{"compound": "PbI2", "system": "sheet", "method": "rSCAN", "electron effective mass [m₀]": 0.28}
{"compound": "AsClSr2", "space_group": "#166", "method": "HSE06", "electron effective mass [m₀]": 0.30}
{"compound": "BePRb", "space_group": "#194", "method": "mBEEF", "volume per atom [Å³ per atom]": 22.6}
{"compound": "GeSeSnTe", "space_group": "#47", "method": "LDA", "remark": "doubtful: it includes the strain energy of another functional's geometry", "formation energy from the elements [eV/atom]": -0.18}
{"compound": "BaCaCu8P4", "space_group": "#12", "method": "r2SCAN", "volume per atom [Å³ per atom]": 16.4}
{"compound": "OScSi", "space_group": "#166", "method": "evGW0@PBEsol", "computed band gap Eg [eV]": 1.13}
{"compound": "Mg2NbO6Sc", "space_group": "#225", "method": "r2SCAN", "remark": "doubtful", "hole conductivity effective mass (directional harmonic mean) [m₀]": 1.537}
{"compound": "S8SnV2W", "space_group": "#10", "method": "PBEsol+DMFT", "maximum dynamically screened moment of a d shell in the paramagnetic state [μ_B]": 1.448, "largest instantaneous d-shell magnetic moment [μ_B]": 2.214, "quasiparticle mass enhancement": 2.135}
{"compound": "Ag4Ba2GaIn3", "space_group": "#115", "system": "+0.5% uniaxial strain along [110]", "method": "PBEsol", "volume per atom [Å³ per atom]": 25.2}
{"compound": "CuAsTe", "space_group": "Pbcn", "method": "PET-OMat-S (machine-learned potential)", "B0 [GPa]": 54}
{"compound": "Cl4Cu4I2KRb", "space_group": "#6", "system": "+3% biaxial strain in the (100) plane", "method": "PBEsol", "remark": "doubtful", "hole conductivity effective mass (directional harmonic mean) [m₀]": 5.392}
{"compound": "InMg3Te4", "space_group": "#65", "method": "PET-OMat-S (machine-learned potential)", "formation energy from the elements [eV/atom]": -0.66}
{"compound": "BaGe2Se4Sr", "space_group": "#10", "method": "PBEsol", "remark": "doubtful", "hole conductivity effective mass (directional harmonic mean) [m₀]": 0.559}
{"compound": "Al4As2GaSb3", "space_group": "#119", "system": "-1.5% biaxial strain in the (001) plane, other dimensions held", "method": "r2SCAN", "hole conductivity effective mass (directional harmonic mean) [m₀]": 0.208, "E(ε) − E(0) [meV per atom]": 5.511, "mean in-plane stress (negative in compression) [GPa]": -2.245}
{"compound": "Ga3In2P4Sb", "space_group": "#160", "system": "-1.5% uniaxial strain along [11-20]", "method": "BEEF-vdW", "volume per atom [Å³ per atom]": 25.0}
{"compound": "orthorhombic SeSn", "space_group": "#62", "system": "+1.5% uniaxial strain along [001]", "method": "HSE06", "computed band gap Eg [eV]": 1.10, "lab value": "unstrained SeSn (orthorhombic (GeS-type, Pnma)): band gap 0.99 eV (single crystal, 20 K, x-polarised optical absorption)"}
{"compound": "YAlCl6", "space_group": "C2", "method": "rev-vdW-DF2", "volume per atom [Å³ per atom]": 25.8}
{"compound": "Na6O7Si2", "space_group": "#13", "method": "DD-r2SCANH", "computed band gap Eg [eV]": 7.44}
{"compound": "Al2LaLuO6", "space_group": "#123", "method": "r2SCAN+rVV10", "computed band gap Eg [eV]": 3.71}
{"compound": "InSbSe2", "space_group": "#12", "method": "PET-MAD-S 1.6 (machine-learned potential)", "volume per atom [Å³ per atom]": 30.5}
{"compound": "MoFe3B4", "space_group": "Pm", "method": "MACE-MPA-0 (machine-learned potential)", "volume per atom [Å³ per atom]": 8.5}
{"compound": "MgHgTe2", "space_group": "Pmn21", "system": "+0.75% uniaxial strain along [010]", "method": "PBEsol", "electron effective mass [m₀]": 0.07}
{"compound": "Fr2TeCl6", "space_group": "Fm-3m", "system": "+2.4% biaxial strain in the (110) plane", "method": "PBEsol", "median optical transition energy [eV]": 6.466, "E(ε) − E(0) [meV per atom]": 1.856, "mean in-plane stress (negative in compression) [GPa]": 0.452}
{"compound": "CaMgRb2Sb2", "space_group": "#115", "method": "PBEsol+D3", "remark": "doubtful", "hole conductivity effective mass (directional harmonic mean) [m₀]": 0.826}